First-principles data

When LiNb2O5 [Cmmm] is calculated with GGA-PBEsol (remark: without LO-TO splitting), the highest phonon wavenumber at q = 0 (without LO–TO splitting) is 730 cm⁻¹. We ran GGA-PBE on NiRu3 [Cmc2_1] (-2% uniaxial strain along [001]) and found that its a is 8.530 Å, its unit-cell edge length b is 5.360 Å, its unit-cell edge length c is 4.558 Å, its mass density is 11.54 g/cm3, its avg. NN distance rNN is 2.614 Å and its shortest bond length from Ni to its first coordination sphere is 2.622 Å. When MnO4Rh2 [Fd-3m] is calculated with PBE+U, the a is 8.725 Å. Experimentally, it has a = 8.613 Å (spinel). We ran GGA-PBE on O6Si2Ti [C2] and found that its shortest bond length from O to its first coordination sphere is 1.632 Å and its longest O bond length in the first coordination shell is 1.817 Å. We ran GGA-PBEsol on MnFeCo6 [P4/mmm] (-0.8% biaxial strain in the (110) plane) (remark: doubtful) and found that its net magnetization is 0.90 μB per atom. When Ti3NiSi4 [Pm] (+0.75% biaxial strain in the (001) plane) is calculated with r²SCAN, the DOS within ~0.2 eV of EF is 0.441 states/eV per atom. We ran r²SCAN on HfN4TiZr2 [Pmm2] and found that its a is 3.175 Å, its unit-cell edge length b is 4.502 Å, its unit-cell edge length c is 6.358 Å, its mass density is 8.495 g/cm3, its avg. NN distance rNN is 2.213 Å and its shortest bond length from Ti to its first coordination sphere is 2.183 Å. We ran PET-MAD-S 1.6 (machine-learned potential) on MgPb2S2Se [P3m1] and found that its average volume per atom is 24.6 Å3/atom. We ran PBE+U on BiCoMn6O12 [P1] and found that its E_f is -1.85 eV atom⁻¹. We ran PW91 on wurtzite ZnO [P63mc] (+3% biaxial strain in the (0001) plane, other dimensions held) and found that its computed bandgap energy is 0.78 eV. In experiments on unstrained ZnO (wurtzite, P63mc), the band gap is 3.37 eV (bulk). When Ca4NbS8Sb [C2/m] is calculated with PET-OMat-S (machine-learned potential), the average volume per atom is 24.8 Å3/atom. When GaNiTi [P-62m] is calculated with LDA, the DOS within ~0.2 eV of EF is 0.612 states/eV per atom. We ran PBE+U on KN3NiO9 [P-6c2] and found that its average volume per atom is 14.2 Å3/atom. We ran GFN1-xTB (tight binding) on white tin (Sn) (+1% biaxial strain in the (110) plane) and found that its average volume per atom is 22.5 Å3/atom. Measurements on unstrained Sn (I41/amd) find a volume of 27.06 Å³/atom (298 K, diffraction). We ran GGA-PBE on AlAs2In2Sb [P3m1] (at 4 GPa) (remark: without LO-TO splitting) and found that its highest phonon wavenumber at q = 0 (without LO–TO splitting) is 355 cm⁻¹. We ran HSE06 on CdMg2O4Zn [Amm2] and found that its computed minimum direct energy gap is 2.993 eV. When Ag3Au3Sn2 [Amm2] (-3.6% biaxial strain in the (001) plane) is calculated with GGA-PBE, the DOS within ~0.2 eV of EF is 0.304 states/eV per atom and the average of the two in-plane principal stresses (tension taken as positive) is -2.483 GPa. When GeLi2O3 [Cmc2_1] (+0.5% biaxial strain in the (010) plane) is calculated with PET-OMat-S+D3(BJ) (machine-learned potential), the lowest Γ-point phonon frequency excluding acoustic modes (imaginary reported as negative) is 150.2 cm⁻¹. We ran PW91 on Co7Mo4Ti2 [R3m] and found that its computed bandgap energy is 0.00 eV. When CTa [P-6m2] (on the lattice of TaN) is calculated with GGA-PBEsol, the avg. NN distance rNN is 2.216 Å and the ⟨dNN⟩ (C site, 6-fold coordination) is 2.216 Å. When As [Imma] (at 2 GPa) is calculated with PET-OMat-S (machine-learned potential) (remark: doubtful: it includes the strain energy of another functional's geometry), the ΔH relative to Cmce is -25.32 meV/atom. We ran SevenNet-l3i5 (machine-learned potential) on LiBeAs [P4/nmm] and found that its E_f is -0.50 eV atom⁻¹. When C6PbSi5 [P31m] is calculated with GGA-PBE, the average volume per atom is 11.6 Å3/atom. We ran LDA on Ni2In3 [P-3m1] (-1% biaxial strain in the (0001) plane) (remark: doubtful) and found that its elastic strain energy is 2.178 meV/atom.